Compound; Space group; System; Method; Bulk modulus [GPa]; measured
Fe₆CoPt; P4/mmm; -; PET-OMat-S (machine-learned potential); 166; -
Ni₃AgIn₂; I4mm; -; SevenNet-0 (machine-learned potential); 109; -
ordered Cd₀.₇₅Zn₀.₂₅S; P4̄3m; -; Stillinger-Weber (force field); 65; -
aluminum sulfide (Al₂S₃); R3̄c; -; DFT (PBE); 96; -
ordered Cd₀.₅Hg₀.₅Se; P4̄m2; fixed CdHgS₂ cell; Stillinger-Weber (force field); 72; -
BaAl₂SnO₆; P4/mmm; -; MACE-MPA-0 (machine-learned potential); 164; -
LuScO₂I₂; P4mm; -; PBE+D3(BJ); 41; -
MgZn4CdTe6; C2; -; MACE-MPA-0 (machine-learned potential); 42; -
Ta₂W₃CN₄; P6̄m2; -; PET-OMat-S (machine-learned potential); 335; -
HfTa₃Si₄; Pm; -; PET-MAD-S 1.6 (machine-learned potential); 189; -
CaZnO₂; R3m; -; DFT (PBEsol); 100; -
ordered Zr₀.₂₅Ti₀.₇₅Si; Pm; -; PET-OMat-S (machine-learned potential); 142; -
ZnCo3C; Pm-3m; -; DFT (PBEsol); 248; -
WTaGe2Si2; P4/mmm; -; DFT (PBEsol); 196; -
ZrTiPdSi3; Amm2; -; PET-OMat-S (machine-learned potential); 125; -
ordered Ga₀.₅Al₁.₅O₃; R3; -; MACE-MPA-0 (machine-learned potential); 226; -
WSeTe; P3̄m1; -; rVV10; 46; -
GeZrO₃; Pm3̄m; -; SevenNet-l3i5 (machine-learned potential); 153; -
ordered ZnS₀.₅Se₀.₅; P4̄m2; -; DFT (PBE); 63; -
tin monoxide (SnO); Pnma; -; rVV10; 20; SnO (P4/nmm): bulk modulus 35 GPa
InGa₂PSb₂; I4̄m2; -; DFT (PBEsol); 55; -
ordered Ga₀.₅Al₀.₅P; P4̄m2; fixed GaAlAs₂ cell; DFT (PBEsol); 49; -
Cs₂RbI₃; I4/mmm; -; MACE-MPA-0+D3(BJ) (machine-learned potential); 10; -
MoFeCo₃Cu₃; P4̄m2; -; MACE-MPA-0 (machine-learned potential); 170; -
Zr₂V₃W₄Mo; Cmm2; -; MACE-MPA-0 (machine-learned potential); 246; -
InGaAlP₃; P3m1; -; PET-OMat-S (machine-learned potential); 70; -
bcc Fe; Im-3m; -; LAK; 156; bulk modulus 160 GPa (approximate value)
SiC; P-6m2; -; DFT (r2SCAN); 205; SiC (zinc blende (3C, beta), F-43m): bulk modulus 225 GPa (quoted earlier experiment)
TiBiSc₂O₆; R3; -; CHGNet 0.3.0 (machine-learned potential); 125; -
Li2CaSiO4; P3121; -; rigid-ion Morse (force field); 97; -
zirconia (ZrO₂); P4₂/nmc; -; PET-MAD-S 1.6+D3(BJ) (machine-learned potential); 182; ZrO2 (ZrO2 type, 7-coordinated, P21/c): bulk modulus 210 GPa
MoSn3S8; R-3m; -; PW91; 34; -